Computed values

[DD-r2SCANH with spin-orbit coupling] monoclinic Ba3Ge2Si2Te (space group P21/m, no. 11): DD-r²SCANH direct–fundamental gap difference E_g,dir − E_g = 0.06 eV
[r2SCAN+rVV10] Cs3RbLi3Te3 (space group P4/nmm): calculated bandgap = 0.0 eV
[r2SCAN meta-GGA] NaAgBeSiS4 (space group C2221): volume per atom = 20 Å3/atom
[r2SCAN+rVV10] alpha-quartz SiO2: volume per atom = 12 Å3/atom [lab value: volume = 12.58 Å³/atom (diffraction)]
[HSE06 hybrid DFT] GeSi2O6 (space group C2/c): calculated bandgap = 6.6 eV
[r2SCAN meta-GGA] hexagonal CsIrO3 (space group P63/mmc, no. 194): volume per atom = 18 Å3/atom
[r2SCAN+rVV10] orthorhombic Co2ZnGa4Ge (space group Cmm2, no. 35), (021) slab, NSP calculation: surface energy σ = 1.3 J m⁻²
[r2SCAN meta-GGA] rhombohedral Sr2NCl (space group R-3m, no. 166): bulk elastic modulus = 53 GPa
[r2SCAN meta-GGA] CoNi3Al4 (space group Im-3m): density ρ = 6.07 g/cm^3, E_hull (compound itself excluded from the hull) = -2 meV per atom, energy of cohesion = 4.78 eV/atom, DOS at E_F = 0.37 per eV per atom
[r2SCAN meta-GGA] triclinic Rb2KGaO(O2)2 (space group P-1, no. 2): net magnetic moment μ = 0.0 μB/atom
[r2SCAN meta-GGA] hexagonal ScInSe2 (space group P63/mmc, no. 194): volume per atom = 25 Å3/atom
[r2SCAN meta-GGA] CsLuScThTe2 (space group P4mm), (001) surface: surface energy σ = 0.2 J m⁻²
[band alignment in G0W0 (on r2SCAN's bands)] tetragonal HgBeO2 (space group I-42d, no. 122), (110) slab: quasiparticle ionisation energy (IE) from G_0W_0 = 6.97 eV, electron affinity χ of the lowest-energy surface from G_0W_0 = 5.42 eV
[r2SCAN meta-GGA] La3AsN (space group R-3) (remark: the magnetic order is undecided): site magnetic moment (max.) = 0.13 Bohr magnetons, magnetic polarization J = 0.13 T, abs((N_↑ − N_↓)/(N_↑ + N_↓)) at E_F = 37 %
[r2SCAN+rVV10] monoclinic ordered Hg0.8Cd0.2Te (space group P21, no. 4): formation enthalpy = -0.2 eV/atom
[r2SCAN+rVV10] tetragonal Ca3Sn2Se5 (space group I4/mmm, no. 139): shear modulus G = 32 GPa, modulus of elasticity in tension = 81 GPa
[r2SCAN+rVV10] monoclinic Li2Ca6Mg3ZrS12 (space group C2, no. 5): density ρ = 2.53 g/cm^3, E_hull (compound itself excluded from the hull) = 154 meV per atom, energy of cohesion = 4.65 eV/atom
[r2SCAN meta-GGA] TaNbS (space group P4/nmm): formation enthalpy = -0.7 eV/atom
[HSE06 hybrid DFT] orthorhombic Sr3As8Te3 (space group Pmn21, no. 31): calculated bandgap = 0.8 eV
[HSE06 hybrid DFT] orthorhombic ZnGaAlO4 (space group Imma, no. 74): formation enthalpy = -2.3 eV/atom
[r2SCAN meta-GGA] monoclinic LuMo(PO4)3 (space group P21/c, no. 14), point defect Ag_{i}: E_b of one added Ag atom = -0.32 eV, relaxation volume of one Ag interstitial = 9.5 Å^3, change in total magnetization of the cell upon insertion of one Ag atom = 1 Bohr magnetons
[r2SCAN meta-GGA] tetragonal BaYPd4Ge2Si2 (space group P4/mmm, no. 123), (001) slab, different surface termination: surface energy σ = 0.8 J m⁻²
[r2SCAN meta-GGA] rhombohedral Ti4GaC3Bi (space group R3m, no. 160): density ρ = 6.79 g/cm^3, energy of cohesion = 5.91 eV/atom, DOS at E_F = 0.255 per eV per atom
[r2SCAN+rVV10] monoclinic MoSbAs22Te12Se24 (space group Pm, no. 6): density ρ = 5.60 g/cm^3, E_hull (compound itself excluded from the hull) = 23 meV per atom, energy of cohesion = 2.96 eV/atom, DOS at E_F = 0.00 per eV per atom
[HSE06 hybrid DFT] monoclinic LuTaO4 (space group P2/c, no. 13): calculated direct gap E_g^dir = 6.16 eV, density ρ = 9.39 g/cm^3, E_hull (compound itself excluded from the hull) = -60 meV per atom [lab value: LuTaO4 (phase not stated): density = 9.75 g/cm³]
[r2SCAN+rVV10] monoclinic Li2CdSiTe4 (space group C2/m, no. 12), (100) slab (remark: perhaps lowered by a distortion): surface energy σ = 0.2 J m⁻²
[r2SCAN meta-GGA] hexagonal KSc2Hf3B8O2 (space group P-6m2, no. 187): volume per atom = 11 Å3/atom
[r2SCAN meta-GGA] orthorhombic Lu2O2(CO3) (space group Cmcm, no. 63), (110) slab: surface energy σ = 0.7 J m⁻²
[a learned potential, on a structure that the potential relaxed and DFT didn't] hexagonal VW4C5 (space group P63/mmc, no. 194): volume after relaxation with a machine-learning interatomic potential instead of DFT = 10.00 Å3/atom, formation energy from a machine-learning potential on its own relaxed structure without DFT relaxation = -0.215 eV/atom, ΔE_MLIP vs. competing phases (MLIP-relaxed, not DFT-relaxed) = 43 meV per atom
[r2SCAN+rVV10] orthorhombic In3SbS2 (space group Pmn21, no. 31), (111) slab: surface energy σ = 0.5 J m⁻²
[r2SCAN+U] Ti3SnNb2O13 (space group P2/m): shear modulus G = 65 GPa, modulus of elasticity in tension = 173 GPa
[r2SCAN meta-GGA] tetragonal TiV4Ag (space group P4/nmm, no. 129): formation enthalpy = 0.0 eV/atom